Simulation summary

crystal; space group; system; method; remark; result; measured
PbSn2S2Se; Cmc21; -; OFR2; -; hole mass (harmonic mean over directions) 0.430 m_e; -
YAg5; F-43m; -; DFT-PBEsol; -; volume 18.8 Å³ per atom; -
AgInSiSe4; I-4; -; DFT (r2SCAN); -; volume 26.1 Å³ per atom; -
strontium lithium arsenide SrLiAs; P63/mmc, #194; -; hybrid DFT (HSE06); -; volume 23.7 Å³ per atom; SrLiAs (Pnma): volume = 23.13 Å³/atom (295 K, diffraction)
AlAgCu4 intermetallic; F-43m, #216; -; hybrid DFT (HSE06); -; formation energy 0.00 eV per atom; -
Ca2H2BrI; P4mm; -; HSEsol; -; volume 21.2 Å³ per atom; -
Mg4ZrAg intermetallic; P4/mmm, #123; -; DFT-PBEsol; -; calculated band gap 0.00 eV; -
barium cobalt gold nitride Ba2CoAuN; P4/mmm, #123; pressurized to 4.5 GPa; PET-OMat-S (machine-learned potential); -; volume 22.6 Å³ per atom; -
rhombohedral BiAlO3; -; -; vdW-DF2; -; calculated band gap 2.62 eV; -
NbAu3; P63/mmc; on the lattice of NbPd3; r2SCAN+SOC; -; density of states within about 0.2 eV of the Fermi level 0.999 states/eV per atom; -
tin zinc selenide SnZn4Se5; Imm2, #44; (001) biaxial strain, ε∥ = +1%, ε⊥ = 0; DFT (r2SCAN); -; "mean distance to the nearest neighbour 2.506 Å; shortest distance from Zn to its first shell of neighbours 2.444 Å; longest distance from Zn to its first shell of neighbours 2.628 Å"; -
cesium silver iridium chloride Cs2AgIrCl6; P-3m1, #164; -; GW (G0W0 from HSE06); -; calculated smallest direct gap 4.816 eV; -
lead polonide; F-43m, #216; -; DFT-PBEsol; doubtful: the cell is unstable against strain in DFT; "elastic constant C11 26.76 GPa; elastic constant C12 25.06 GPa; elastic constant C44 -7.51 GPa"; -
magnesium cadmium zinc telluride Mg2CdZnTe4; Cm, #8; -; BEEF-vdW; -; volume 34.3 Å³ per atom; -
BaSr2NiO4; C2/c; at 7.5 GPa; hybrid DFT (HSE06); -; lowest optical phonon at the zone centre (negative if imaginary) -406.6 cm⁻¹; -
rubidium beryllium antimonide RbBeSb; P-6m2, #187; -; MN12-L; -; hole mass (harmonic mean over directions) 0.319 m_e; -